According to r²SCAN, ordered In<sub>0.5</sub>Al<sub>0.5</sub>P<sub>0.5</sub>As<sub>0.5</sub> (P3m1, trigonal) (on the lattice of InAlPSb) has a compression modulus of 40 GPa.
According to r²SCAN, Mg<sub>2</sub>ZrGeO<sub>6</sub> (R3, rhombohedral) has a compression modulus of 193 GPa.
At the MACE-MPA-0 (machine-learned potential) level, Zr<sub>4</sub>AsSe<sub>5</sub> (C2/m, monoclinic) shows a compression modulus of 51 GPa.
According to PBEsol, B2 TiCo (Pm-3m, cubic) has a compression modulus of 177 GPa. Measurements on it find a bulk modulus of 154 GPa.
According to PET-OMat-S (machine-learned potential), InGa2Sb3 (Imm2) has a compression modulus of 41 GPa.
At the PBEsol level, K<sub>2</sub>Li<sub>2</sub>HfS<sub>4</sub> (C2/m, monoclinic) (on the lattice of K2Li2HfSe4) shows a compression modulus of 20 GPa.
At the HISS level, Mo<sub>7</sub>Ru (Im-3m, cubic) (on the lattice of V7Ru) shows a compression modulus of 559 GPa.
According to MACE-MPA-0 (machine-learned potential), Zr2Pt7 (C2/m) has a compression modulus of 191 GPa.
According to MACE-MPA-0 (machine-learned potential), Cs<sub>2</sub>PtSb<sub>2</sub> (Cmcm, orthorhombic) has a compression modulus of 17 GPa.
At the PET-OMat-S (machine-learned potential) level, ordered NbFeRuAl<sub>0.75</sub>Ga<sub>0.25</sub> (P-43m, cubic) shows a compression modulus of 218 GPa.
According to PET-OMAD-S (machine-learned potential), Ca<sub>2</sub>In (P-62m, hexagonal) (on the lattice of Sr2In) has a compression modulus of 13 GPa.
At the r²SCAN level, SrPdAs (P-6m2, hexagonal) shows a compression modulus of 71 GPa.
At the PET-OMat-S (machine-learned potential) level, Nb<sub>2</sub>PtLi<sub>3</sub> (Pmm2, orthorhombic) (remark: doubtful: it relaxed to a cell whose proportions differ from the given one's by over 8%) shows a compression modulus of 67 GPa.
According to GFN1-xTB (tight binding), W<sub>4</sub>NiGaS<sub>8</sub> (F-43m, cubic) has a compression modulus of 115 GPa.
According to r2SCAN+D3(BJ), HfS2 (P-3m1) (on the lattice of PtS2) has a compression modulus of 115 GPa.
According to MACE-MPA-0 (machine-learned potential), CoTiAl6 (P-6m2) has a compression modulus of 119 GPa.